DFT results

1. α-ThSi2-type LaSi2, Lu_La, site fraction 1/10: PBE substitution energy E_sub 0.89 eV
2. hexagonal CoRh (P-6m2, No. 187), Ni_Co, +2% equibiaxial strain parallel to (0001), Ni doping level 12.5%: PBEsol density of states N(E) averaged over approximately E_F ± 0.4 eV 1.244 states/eV per atom, spin polarization ratio near the Fermi energy -11.04 %, net μ_spin per cell 18.7 Bohr magnetons, largest single-site spin moment (m_max) 1.967 Bohr magnetons
3. β-Ge3N4 (P63/m, No. 176), (0001) surface, slab thickness = 7.8 Å: PBE ionisation energy 5.96 eV
4. PbZrS3 (Pnma), (010) surface, 3.7 Å film: HSE06@PBE calculated lowest direct bandgap 3.307 eV
5. hexagonal HfN2Nb (P-6m2, No. 187): PBE formation energy per atom -1.38 eV atom⁻¹
6. monoclinic ordered Hf0.5Zr0.5Si (P21/m, No. 11): MACE-MPA-0 (machine-learned potential) formation energy per atom -0.89 eV atom⁻¹
7. orthorhombic Al4CuTi (Cmmm, No. 65), Li_Cu, site fraction 1/4: PET-OMat-S (machine-learned potential) substitution energy E_sub 0.46 eV
8. trigonal MnSe2Zn (P3m1, No. 156), (11-20) surface, slab thickness = 8.1 Å: PET-OMat-S (machine-learned potential) γ_surf 0.30 J m-2
9. HfTi5N6 (C2/m), neutral Ti vacancy (site 2 of 3), 24-atom cell, from the pure elements: PBEsol formation enthalpy 3.99 eV
10. rhombohedral ordered In0.5Ga0.5N (R3m, No. 160), Sn_Ga, site fraction 1/7: PBE substitution energy E_sub 1.31 eV
11. monoclinic OP2Zr6 (C2/m, No. 12), neutral V_Zr (15-fold site), 27-atom supercell, elemental reference states: LDA (remark: doubtful: it includes the strain energy of another functional's geometry) formation enthalpy 3.31 eV
12. rhombohedral AlO6Y3 (R3, No. 146): SevenNet-0 (machine-learned potential) second-order elastic constant C44 68.29 GPa, ν (Hill average) 0.301, aggregate compressional wave velocity V_P 6.775 km s⁻¹, polycrystalline transverse sound velocity 3.618 km s⁻¹, Θ_D (elastic) 510.9 K
13. rhombohedral As4Cu6Hg3S12 (R3, No. 146), neutral V_As (site 2 of 2), 25-atom supercell, elemental reference states: PBEsol+D3(BJ) (remark: doubtful: it includes the strain energy of another functional's geometry) formation enthalpy 1.99 eV
14. orthorhombic C3NbTa2 (Immm, No. 71): MS2 density of states N(E) averaged over approximately E_F ± 0.2 eV 0.312 states/eV per atom
15. wurtzite MgTe, (10-10) surface, slab thickness = 7.9 Å: PBEsol γ_surf 0.33 J m-2
16. rhombohedral ordered Mg0.5Zn0.5O (R-3m, No. 166), neutral F_i, supercell of 28 atoms: vdW-DF-cx net μ_spin per cell 1 Bohr magnetons, largest single-site spin moment (m_max) 0.426 Bohr magnetons
17. trigonal ordered PtS0.5Se1.5 (P3m1, No. 156), Cl_S, site fraction 1/4: PBE+D3(BJ) a-axis lattice constant 3.731 Å, c 9.675 Å, average of the 3 shortest interatomic distances from the doping site 2.593 Å, volume change per atom 1.795 %
18. SbTe2I (Pmma), neutral I vacancy, 32-atom cell, from the pure elements: r2SCAN (remark: doubtful) formation enthalpy 1.53 eV
19. BaAgAs (P63/mmc), (11-20) surface, 4.5 Å film: LDA electron affinity (EA) 2.90 eV
20. hexagonal AlN3Sr3 (P63/m, No. 176): PBE VRH shear modulus G 33.66 GPa, Hill-averaged Young's modulus 84.11 GPa, second-order elastic constant C11 89.27 GPa, second-order elastic constant C12 21.70 GPa, second-order elastic constant C13 44.35 GPa, second-order elastic constant C33 120.3 GPa
21. orthorhombic GeIr (Pnma, No. 62): r2SCAN atomic volume 15.7 Å³ per atom; vs experiment: volume 15.37 Å³/atom (diffraction)
22. orthorhombic B4Mo (Immm, No. 71), neutral B_i, Mo-rich environment, 25 atoms per supercell: revPBE (remark: doubtful: it includes the strain energy of another functional's geometry) formation enthalpy 3.11 eV
23. trigonal CWZr (P3m1, No. 156): r2SCAN density of states N(E) averaged over approximately E_F ± 0.2 eV 0.319 states/eV per atom, ⟨v_F⟩ 2.182 10⁵ m/s
24. wurtzite AlSb, (11-20) surface, slab thickness = 6.5 Å: rSCAN ionisation energy 5.35 eV; vs experiment: AlSb (phase not stated): ionisation energy 5.22 eV (photothreshold)